Simulation summary

Rb2Ag3PaBr12 (R-3m, no. 166) by r²SCAN+rVV10 -> calculated bandgap energy 0.00 eV
TiIn3 (I4/mmm, no. 139) by DFT-r2SCAN -> C11 136 GPa, C12 76.1 GPa, C13 45.7 GPa, C33 140 GPa, C44 44.7 GPa, C66 72.0 GPa
C12H7LaN2O7 (Cc, no. 9) by r²SCAN+rVV10 -> minimum oxygen–hydrogen bond distance d_min 0.97 Å, minimum carbon–hydrogen bond distance d_min 1.08 Å, minimum carbon–oxygen bond distance d_min 1.26 Å, minimum carbon–nitrogen bond distance d_min 1.33 Å, minimum lanthanum–oxygen bond distance d_min 2.45 Å
Gd2AsCl2 (P-3m1, no. 164) by r²SCAN+rVV10 -> gadolinium 5d density of states at the Fermi energy per eV per gadolinium atom 0.56, gadolinium 4f density of states at the Fermi energy per eV per gadolinium atom 0.097, arsenic 4s density of states at the Fermi energy per eV per arsenic atom 0.00, arsenic 4p density of states at the Fermi energy per eV per arsenic atom 0.051, chlorine 3p density of states at the Fermi energy per eV per chlorine atom 0.038
LiLa2FeO6 (R-3, no. 148) by r²SCAN+U -> bulk modulus K 128 GPa
CaAgAu2Ga2 (P-3m1, no. 164) by DFT-r2SCAN -> ρλ along the worst axis 17.2 ×10⁻¹⁶ Ω m²
Ca2GaGeN (P21/m) by DFT-r2SCAN -> average Bader volume of Ca 14.0 Å³, average Bader volume of Ga 18.7 Å³, average Bader volume of Ge 35.2 Å³, average Bader volume of N 19.0 Å³
AgAu2 (Immm, no. 71) by DFT-r2SCAN (remark: metallic, and in good metals electrons carry most of the heat) -> B/G 5.05, compressional wave velocity 3.29 km s⁻¹, transverse sound velocity 1.30 km s⁻¹, Debye velocity 1.47 km s⁻¹, Debye temperature θ_D 169 K, κ_L,min 0.49 W/m·K
ScHf2Fe9 (R-3m, no. 166) by DFT-r2SCAN -> unsigned on-site spin magnetic moment (Sc, w/ SOC) 0.52 μB, unsigned on-site spin magnetic moment (Hf, w/ SOC) 0.60 μB, net spin magnetic moment including spin–orbit interaction 18.19 μB per formula unit
Na2Cd2OsO6 (C2/m, no. 12) by DFT-r2SCAN -> volume 13.5 Å^3/atom
MnPt5Bi (P4/mmm, no. 123) by DFT-r2SCAN -> interband imaginary permittivity ε″ at 0.5 eV 72, interband imaginary permittivity ε″ at 0.75 eV 56, interband imaginary permittivity ε″ at 1 eV 48, interband imaginary permittivity ε″ at 1.25 eV 50, interband imaginary permittivity ε″ at 1.5 eV 45, interband imaginary permittivity ε″ at 2 eV 29
Ba2As2O5 (P21/c, no. 14) by DFT-r2SCAN -> hole effective mass along the b axis 2.9 mₑ, hole mass 3° off the ab-plane normal 4.2 mₑ, hole effective mass m_h* at 3° from [100] 33 mₑ
CaCuAl (Pnma, no. 62) by DFT-r2SCAN -> calcium 3d density of states at the Fermi energy per eV per calcium atom 0.25, copper 3d density of states at the Fermi energy per eV per copper atom 0.054, aluminum 3p density of states at the Fermi energy per eV per aluminum atom 0.41
K2CuCrSe4 (Fddd, no. 70) by r²SCAN+rVV10 -> K 3p orbital occupancy per atom 6.0, DOS-weighted average of E − E_F over occupied K 3p states -13.87 eV, Cu 3d orbital occupancy per atom 9.6, DOS-weighted average of E − E_F over occupied Cu 3d states -2.53 eV, Cr 3d orbital occupancy per atom 5.0, DOS-weighted average of E − E_F over occupied Cr 3d states -2.55 eV
ordered Mg0.5Cd0.5Se (P3m1, no. 156) by r²SCAN+rVV10 -> E_f -1.03 eV per atom
Mg2UMoO6 (R3, no. 146) by r²SCAN+U -> E_f -2.90 eV per atom
C2H8N6NiS2 (P21/c) by r²SCAN+SOC -> VB spin splitting 0.00 meV, spin-splitting parameter α of the valence band 0.00 eV Å, energy separation of the spin-split conduction bands 0.00 meV, SOC-induced spin-splitting parameter α (conduction band) 0.00 eV Å
VBeH (Cmcm, no. 63) by DFT-r2SCAN -> plasma frequency 2.48 eV, r.m.s. Fermi speed 4.09 ×10⁵ m/s, ρλ 33.9 ×10⁻¹⁶ Ω m², lowest plasma frequency ω_p 2.09 eV, ħω_p (max) 2.74 eV, resistivity × MFP along the best axis 29.0 ×10⁻¹⁶ Ω m²
C17H17BrO4 (P-1, no. 2) by r²SCAN+SOC -> VB spin splitting 0.00 meV, spin-splitting parameter α of the valence band 0.00 eV Å, energy separation of the spin-split conduction bands 0.00 meV, SOC-induced spin-splitting parameter α (conduction band) 0.00 eV Å
La3Sc2Se7 (C2/m) by r²SCAN+rVV10 -> C11 92.0 GPa, C12 48.5 GPa, C13 56.5 GPa, C22 123 GPa, C23 43.4 GPa, C33 94.8 GPa
TaAgAl2 (P4/mmm, no. 123) by DFT-r2SCAN -> optical absorption per unit volume of a small spherical particle in water between 400 and 700 nm 13 μm²/μm³, optical absorption per unit volume of a small spherical particle in water between 700 and 1350 nm 7.6 μm²/μm³
Mg2Ag4ZnGa2 (C2/m) by DFT-r2SCAN -> silver 4d density of states at the Fermi energy per eV per silver atom 0.037, zinc 3d density of states at the Fermi energy per eV per zinc atom 0.006, gallium 4s density of states at the Fermi energy per eV per gallium atom 0.097, gallium 4p density of states at the Fermi energy per eV per gallium atom 0.39
NaMnGe2O6 (C2/c) by r²SCAN+U -> manganese site moment 3.36 μB; vs experimental value: ordered moment = 1.92 μB (for Mn, 3 K, neutron powder diffraction)
(N2H5)2(C6O4Cl2) (P21/c, no. 14) by r²SCAN+rVV10 -> volume 9.1 Å^3/atom; vs experimental value: volume = 9.45 Å³/atom (198 K, diffraction)
EuC2 (C2/c, no. 15) by DFT-r2SCAN -> slope of ln(magnetic moment) vs. ln(volume) 0.09, bulk modulus (K) 51.6 GPa
NH4In(C2O4)2·2H2O (P6222, no. 180) by r²SCAN+rVV10 -> calculated bandgap energy 4.02 eV
CoTiF6 (R-3, no. 148) by r²SCAN+U -> mean Bader charge on cobalt atoms 1.62 e, mean Bader charge on titanium atoms 2.60 e, mean Bader charge on fluorine atoms -0.70 e
SrBiOsO6 (P-31c, no. 163) by DFT-r2SCAN -> electric field gradient V_zz at Sr -1.10 ×10²¹ V/m², EFG asymmetry (Sr) 0.00, absolute value of the nuclear quadrupole coupling constant of strontium 8.15 MHz, frequency of the uppermost Sr NQR line 1.36 MHz, electric field gradient V_zz at Bi 17.6 ×10²¹ V/m², EFG asymmetry (Bi) 0.00
K2PbCoO4 (I-4, no. 82) by r²SCAN+U -> conduction-band effective mass parallel to the ab plane 0.49 mₑ, electron effective mass along [001] 0.24 mₑ
FeCo2InN (P4/mmm) by DFT-r2SCAN (remark: metallic, and in good metals electrons carry most of the heat) -> B/G 2.15, compressional wave velocity 6.12 km s⁻¹, transverse sound velocity 3.28 km s⁻¹, Debye velocity 3.66 km s⁻¹, Debye temperature θ_D 484 K, κ_L,min 1.4 W/m·K
BaFeGe2 (C2/m, no. 12) by DFT-r2SCAN -> minimum iron–germanium bond distance d_min 2.46 Å, minimum barium–germanium bond distance d_min 3.31 Å
Pb4HgBr8 (C2/m, no. 12) by r²SCAN shifted to the HSE06 gap+SOC -> calculated absorption onset relative to the band gap 0.22 eV, direct optical absorption onset E_onset at 10 μm⁻¹ 3.40 eV, direct-transition absorption coefficient α(589 nm) 0.47 per μm, ideal solar cell efficiency for a 0.5 μm thick absorber with direct absorption only 17.0 %